Computed values

We ran r2SCAN on Cs2Hg6S7 in P42nm and found that its ΔH<sub>f</sub> is -0.53 eV per atom.
We ran vdW-DF3-opt2 on trigonal Cs<sub>3</sub>Sb<sub>2</sub>Br<sub>9</sub> in No. 164 and found that its ΔH<sub>f</sub> is -1.22 eV per atom.
We ran revPBE+D3 on cubic UO in No. 225 and found that its ΔH<sub>f</sub> is -2.11 eV per atom.
We ran PBE+D3 on orthorhombic Bi<sub>2</sub>Fe<sub>4</sub>O<sub>9</sub> in No. 55 (remark: D3 may have made this false) and found that its ΔH<sub>f</sub> is -1.30 eV per atom.
We ran PBE0 on KCu4AsS4 in P21 and found that its ΔH<sub>f</sub> is -0.51 eV per atom.
We ran vdW-DF-cx on BaGa4Se7 in Pc and found that its ΔH<sub>f</sub> is -0.86 eV per atom.
When cubic Mg<sub>2</sub>Ge is calculated with PBEsol, the ΔH<sub>f</sub> is -0.28 eV per atom. When Mg2Ge (Fm-3m) is measured, the formation enthalpy is -115 kJ/mol (298 K, derived from thermodynamic data).
When hexagonal YAuGe in No. 186 is calculated with r²SCAN+rVV10, corrected for spin-orbit coupling, the ΔH<sub>f</sub> is -0.95 eV per atom.
When 1T-PtS2 in P-3m1 is calculated with r²SCAN, corrected for spin-orbit coupling, the ΔH<sub>f</sub> is -0.45 eV per atom. In experiments on it, the formation enthalpy is -109.16 kJ/mol (298 K).
When monoclinic KYbSiS<sub>4</sub> in No. 4 is calculated with vdW-DF2, the ΔH<sub>f</sub> is -1.36 eV per atom.
When NiAs-type PtSn in No. 194 is calculated with HSE06, the ΔH<sub>f</sub> is -0.70 eV per atom. In experiments on PtSn (P63/mmc), the formation enthalpy is -117 kJ/mol (NiAs type, 298 K).
When cubic Cu<sub>3</sub>CdTi<sub>4</sub>O<sub>12</sub> in No. 204 is calculated with revPBE+D3, the ΔH<sub>f</sub> is -1.96 eV per atom.
When chalcopyrite AgAlTe<sub>2</sub> is calculated with HSE06+D3, the ΔH<sub>f</sub> is -0.39 eV per atom.
When hexagonal CuS is calculated with PBE, the ΔH<sub>f</sub> is -0.20 eV per atom. Experimentally, CuS (P63/mmc) has a formation enthalpy of -53 kJ/mol, or -0.275 eV/atom (hexagonal).
When orthorhombic NiNb<sub>2</sub>O<sub>6</sub> in No. 60 is calculated with PBEsol, the ΔH<sub>f</sub> is -2.27 eV per atom.
When chalcopyrite ZnSnAs<sub>2</sub> in No. 122 is calculated with LDA, the ΔH<sub>f</sub> is -0.15 eV per atom. Measurements on it find a formation enthalpy of -58.6 kJ/mol.
We ran r²SCANh on full-Heusler Ru<sub>2</sub>MnSi and found that its ΔH<sub>f</sub> is -0.61 eV per atom.
We ran PBEsol on Sr(OH)2 in Pnma and found that its ΔH<sub>f</sub> is -1.91 eV per atom. As measured, it has a formation enthalpy of -959.4 kJ/mol (298 K).
We ran BEEF-vdW, with its ensemble's spread on γ′-Ni<sub>3</sub>Al in No. 221 and found that its ΔH<sub>f</sub> is -0.42 eV per atom. In experiments on it, the formation enthalpy is -36.6 kcal/mol (L1_2).
When NiCO3 in R-3c is calculated with r²SCAN+rVV10, the ΔH<sub>f</sub> is -1.46 eV per atom. In the lab, it shows a formation enthalpy of -694.5 kJ/mol, or -1.44 eV/atom (298.15 K).
When rock-salt CaS in No. 225 is calculated with PBEsol, the ΔH<sub>f</sub> is -2.21 eV per atom. As measured, it has a formation enthalpy of -480 kJ/mol (298 K).
We ran r²SCAN0 on MgB4 in Pnma and found that its ΔH<sub>f</sub> is -0.18 eV per atom. Experimentally, MgB4 (Pnma) has a formation enthalpy of -25.1 kcal/mol (298 K, high-temperature equilibrium).
We ran r2SCAN on Os2Si3 in Pbcn and found that its ΔH<sub>f</sub> is -0.45 eV per atom. When it is measured, the formation enthalpy is -49.5 kcal/mol (298 K).
We ran PBE on thio-LISICON Li<sub>4</sub>GeS<sub>4</sub> and found that its ΔH<sub>f</sub> is -1.07 eV per atom.
When zircon TbVO<sub>4</sub> is calculated with revTPSS, the ΔH<sub>f</sub> is -3.02 eV per atom.
When hexagonal Cs<sub>2</sub>W<sub>3</sub>O<sub>9</sub>(TeO<sub>3</sub>) in No. 173 is calculated with HSE06, the ΔH<sub>f</sub> is -2.00 eV per atom.
We ran LAK on CrSb2 in Pnnm and found that its ΔH<sub>f</sub> is 0.02 eV per atom.
We ran revPBE on L10 PtHg and found that its ΔH<sub>f</sub> is 0.16 eV per atom.
When orthorhombic LuFeO<sub>3</sub> in No. 62 is calculated with PBE, the ΔH<sub>f</sub> is -2.36 eV per atom.
When BaCrO4 in Pnma is calculated with r²SCAN+D3, the ΔH<sub>f</sub> is -2.61 eV per atom. In the lab, it shows a formation enthalpy of -1446 kJ/mol, or -2.4978 eV/atom (298 K).
When GaF3 in R-3c is calculated with r²SCAN+rVV10, the ΔH<sub>f</sub> is -2.94 eV per atom. In experiments on it, the formation enthalpy is -1164 kJ/mol.
We ran r²SCAN0 on EuCd2P2 in P-3m1 and found that its ΔH<sub>f</sub> is -0.80 eV per atom.